Computed values

formula, symmetry, case, experiment, functional, remark, result
H2YGaO4, No. 6, "(001) biaxial strain, ε = -2%", -, DFT-PBEsol, -, computed band gap 3.15 eV
8H-silicon carbide, -, "(0001) biaxial strain, ε_∥ = +2%, ε_⊥ = 0", "unstrained SiC (8H, P63mc): band gap 2.86 eV (indirect, exciton gap)", HSE06@PBE, -, computed band gap 2.61 eV
InB3N4, C2/m, -, -, rev-vdW-DF2, -, volume 10.5 Å³/atom
HfMoCN, No. 156, -, -, MACE-MPA-0 (machine-learned potential), doubtful: it relaxed to a cell whose proportions differ from the given one's by over 8%, shear modulus (Hill average) 128.1 GPa; Young's modulus (Hill average) 327.7 GPa; elastic constant C11 474.6 GPa; elastic constant C12 182.6 GPa; elastic constant C13 139.5 GPa; elastic constant C33 375.9 GPa
ordered Cd0.8Hg0.2Te, No. 82, "(001) biaxial strain, ε_∥ = +2%, ε_⊥ = 0", -, PET-OMAD-S+D3(BJ) (machine-learned potential), -, "energy relative to the unstrained cell 7.419 meV/atom; mean in-plane stress, positive in tension 1.723 GPa"
FeCoNi2, Cmmm, -, -, EAM (force field), -, lowest optical phonon at the zone centre (negative if imaginary) 112.2 cm⁻¹
Hf2Cr3CN4, No. 166, -, -, SevenNet-l3i5 (machine-learned potential), without LO-TO splitting, top optical phonon 715 cm-1
ordered WS0.25Se1.75, No. 156, -, -, PBE+D3(BJ), -, volume 19.7 Å³/atom
scandium niobate, No. 65, -, -, DFT-PBEsol, -, volume 12.0 Å³/atom
Hf4CN3, Cmmm, -, -, DFT-r2SCAN, -, density 13.60 g/cm³; mean distance to the nearest neighbour 2.260 Å; lattice constant a 6.426 Å; lattice constant b 9.082 Å; lattice constant c 3.214 Å; mean distance from the Hf site to its 6 nearest neighbours 2.272 Å
Ca4NSbBr2, No. 119, at 3 gigapascals, -, DFT-PBEsol, -, lattice constant a 5.693 Å; lattice constant c 11.98 Å; density 3.898 g/cm³; mean distance to the nearest neighbour 2.648 Å; shortest distance from Br to its first shell of neighbours 2.847 Å; longest distance from Br to its first shell of neighbours 3.036 Å
Fe3O5, Amm2, +4.5% shear strain between [010] and [100], -, DFT-PBE, -, spin polarisation near the Fermi level -37.25 %; largest spin moment on one atom 3.461 μB; energy relative to the unstrained cell 4.410 meV/atom; shear stress 2.873 GPa
NiPS3, C2/m, -1% biaxial strain in the (001) plane, -, r2SCAN+rVV10, -, net moment 0.00 μB/atom
ZrWN, P3m1, -, -, DFT-PBE, -, volume 14.1 Å³/atom
Be3VO4, No. 221, -, -, DFT-PBEsol, -, transverse speed of sound in a polycrystal 5.189 km/s; elastic Debye temperature 889.6 K
aluminum nitride, No. 194, -, "AlN (F-43m): smallest direct gap 5.93 eV (film, spectroscopic ellipsometry)", HSE06@PBE, -, computed smallest direct gap 6.520 eV
vanadium dioxide, No. 141, -, "V2O4 (alpha, P21/c): formation enthalpy -1427.2 kJ/mol (298 K)", DFT-PBE, -, energy of formation -2.33 eV/atom
ordered Mg0.5Zn0.5O, No. 123, "(001) biaxial strain, ε = +3%", -, DFT-PBEsol, -, static permittivity 24.9
Sr2TiSnO6, No. 87, +0.75% [001] uniaxial strain, -, DFT (LDA), -, computed band gap 3.01 eV
AlBSb2, -, 2D form, -, DFT-PBE, -, electron affinity 4.13 eV
manganese(II) telluride, No. 194, at 2 gigapascals, MnTe (P63/mmc) at ambient pressure: volume 25.25 Å³/atom (diffraction), DFT-PBEsol, -, volume 20.5 Å³/atom
ordered W0.5Mo0.5O3, No. 12, -, -, SCAN, doubtful: it includes the strain energy of another functional's geometry, energy relative to the Cmm2 (form 1) structure 65.51 meV/atom
cadmium metastannate, No. 12, "(001) biaxial strain, ε = +2%", -, DFT (LDA), -, volume 13.7 Å³/atom
cubic strontium titanium oxide, -, "(001) biaxial strain, ε = +0.75%", unstrained SrTiO3 (Pm-3m): density 5.13 g/cm³ (specific gravity), DFT-PBEsol, -, density 5.098 g/cm³; mean distance to the nearest neighbour 2.113 Å; shortest distance from Ti to its first shell of neighbours 1.939 Å; longest distance from Ti to its first shell of neighbours 1.963 Å; strain normal to the (001) plane -0.433 %